Calculated properties

1. ordered Ta$_{0.25}$Nb$_{0.75}$P (C2), +3% (010) biaxial strain, out-of-plane dimension fixed: PET-OMAD-S (machine-learned potential) strain energy per atom 37.03 meV atom⁻¹, average in-plane stress (tensile positive) 12.06 GPa
2. 3R beta-In$_{2}$Se$_{3}$, +3% (0001) biaxial strain: PBE+D4 DOS within ~0.2 eV of E$_{F}$ 0.124 states/eV per atom
3. RbRu$_{2}$Ge$_{2}$ (Fddd), +2% (100) biaxial strain: PET-MAD-S 1.6 (machine-learned potential) atomic volume 22.0 Å^3/atom
4. Ga2Al2As3Bi (Pm), +0.5% uniaxial strain along [100]: RPBE strain energy per atom 0.175 meV atom⁻¹, applied uniaxial stress (σ > 0 for tension) 0.408 GPa
5. TiOF$_{2}$ (P4/mmm), under an applied pressure of 6 GPa: DFT (LDA) unit-cell edge length a 3.802 Å, c-axis length 3.614 Å, density ρ 3.238 g cm⁻³, mean nearest-neighbor separation 1.854 Å, d$_{min}$(O–first shell) 1.807 Å, longest center-to-vertex distance in the O coordination polyhedron 1.807 Å; vs expt.: TiOF2 (cubic, Pm-3m) at ambient pressure: density = 3.09 g/cm³ (X-ray diffraction)
6. Pt$_{3}$Al$_{7}$ (Im$\bar{3}$m): DFT (LDA) (remark: doubtful) DOS within ~0.4 eV of E$_{F}$ 0.258 states/eV per atom
7. ordered Cd$_{0.5}$Mg$_{0.5}$Te (P3m1), +0.8% (0001) biaxial strain: DFT (PBEsol) calculated E$_{g}$ 1.26 eV
8. YGaBN3 (Cm): DFT (PBEsol) calculated minimum vertical band gap 0.944 eV
9. CuBaH$_{3}$ (Pm$\bar{3}$m): vdW-DF-cx atomic volume 11.8 Å^3/atom
10. YScInN$_{3}$ (P3m1), +1.6% (10$\bar{1}$0) biaxial strain: DFT (PBEsol) ε(0) 53.0
11. beta-H$_{2}$CoO$_{2}$, -1.5% (0001) biaxial strain: DFT (r2SCAN) (remark: doubtful: the average over energy may be far from the value at the Fermi level itself, and can even change the other way) DOS within ~0.2 eV of E$_{F}$ 0.968 states/eV per atom
12. ε-FeSi (P2$_{1}$3), +1.6% uniaxial deformation along [111], cell otherwise fixed: DFT (PBEsol) (remark: doubtful: the gap is so narrow that the bands may be crossed or inverted) calculated minimum vertical band gap 0.135 eV; vs expt.: unstrained FeSi (cubic FeSi (B20), P213): smallest direct gap = 0.07 eV (single crystal, 7 K, spectroscopic ellipsometry)
13. SiZrO$_{4}$ (I$\bar{4}$m2): DFT (PBE) ε(0) 35.9; vs expt.: SiZrO4 (phase not stated): static permittivity = 12 (293 K)
14. Ge$_{2}$N$_{2}$O (Cmc2$_{1}$): MS2 average electron effective mass 0.31 mₑ
15. HfZrNb2O8 (P2): MACE-MPA-0 (machine-learned potential) G$_{Hill}$ 60.91 GPa, Hill Young's modulus E$_{H}$ 165.1 GPa, VRH Poisson's ratio 0.355, longitudinal acoustic velocity (polycrystalline average) 6.486 km/s, aggregate shear-wave velocity V$_{S}$ 3.072 km/s, Debye temperature (elastic) 443.3 K
16. RhCo3Al10 (P63/mmc): DFT (PBE) unit-cell edge length a 7.788 Å, c-axis length 7.635 Å
17. Fe$_{2}$CoNi (I$\bar{4}$m2), uniaxial strain ε = +1.2% along [110]: DFT (PBEsol) unit-cell edge length a 3.489 Å, c-axis length 7.140 Å, density ρ 8.762 g cm⁻³, mean nearest-neighbor separation 2.454 Å, d$_{min}$(Co–first shell) 2.454 Å, longest center-to-vertex distance in the Co coordination polyhedron 2.496 Å
18. Cs$_{4}$CdNi$_{3}$F$_{12}$ (R$\bar{3}$m), +1.2% (0001) biaxial strain: DFT (r2SCAN) (remark: doubtful) average electron effective mass 6.80 mₑ
19. ordered CoNiSi$_{0.5}$Ge$_{0.5}$ (Pm), uniaxial strain ε = -0.75% along [001]: revPBE DOS within ~0.4 eV of E$_{F}$ 0.744 states/eV per atom
20. ScCd$_{2}$NbO$_{6}$ (P4/mmm): PBE+U (remark: doubtful) DOS within ~0.2 eV of E$_{F}$ 0.034 states/eV per atom
21. AlBN$_{2}$ (Amm2), under an applied pressure of 4 GPa: rev-vdW-DF2 unit-cell edge length a 2.789 Å, unit-cell edge length b 5.659 Å, c-axis length 4.977 Å, density ρ 2.782 g cm⁻³, mean nearest-neighbor separation 1.532 Å, d$_{min}$(N–first shell) 1.412 Å
22. InTe (P6$_{3}$/mmc): PBEsol+D3(BJ) stiffness matrix element C44 12.98 GPa, VRH Poisson's ratio 0.272
23. AlB$_{2}$As$_{3}$ (P$\bar{6}$m2), under an applied pressure of 4 GPa: PBE+D3(BJ) unit-cell edge length a 3.349 Å, c-axis length 20.17 Å, density ρ 4.633 g cm⁻³, mean nearest-neighbor separation 2.074 Å, d$_{min}$(B–first shell) 1.934 Å, longest center-to-vertex distance in the B coordination polyhedron 2.104 Å
24. CoAg (Cmmm): DFT (PBE) E$_{f}$ 0.48 eV/atom